Calculated properties

formula	space group	case	method	remark	electron affinity χ [eV]	measured
(10$\bar{1}$0)-oriented ZnO surface	-	8.4 Å film	PBEsol	-	4.87	electron affinity = 4.6 eV ((10-10) face)
In2PSb	P3m1	(11-20) surface, 6.6 Å film	PBEsol	-	4.40	-
InGaNAs	P3m1	(11-20) surface, 7.2 Å film	r2SCAN+D3(BJ)	-	4.45	-
(100)-oriented Cu$_2$SrO$_3$ surface	Cmmm, orthorhombic	7.8 Å film	PBEsol	-	4.24	-
Sn$_2$SSe	P2$_1$/m, monoclinic	2D slab, 1 layer	vdW-DF-cx	-	3.44	-
(100)-oriented AlGaN$_2$ surface	Pmn2$_1$, orthorhombic	9.4 Å film	HSE06@PBE	-	3.04	-
Sb3GaSeS3Te2	Cm	sheet, 1 layer	rev-vdW-DF2	doubtful	5.40	-
(11$\bar{2}$0)-oriented AlInCTe surface	R3m, rhombohedral	3.6 Å film	PBE+D4	-	4.03	-
In2GaSe2S	-	sheet	PBE	doubtful	4.42	-
(110)-oriented MgSrSe$_2$ surface	P4/mmm, tetragonal	11.8 Å film	HSE06@PBE	-	3.08	-
PtHfSSe$_3$	Pm, monoclinic	2D slab, 2 layers	PBE+D3(BJ)	doubtful	4.73	-
In3AlP4	P3m1	(11-20) surface, 10.2 Å film	PBEsol+D3	-	3.77	-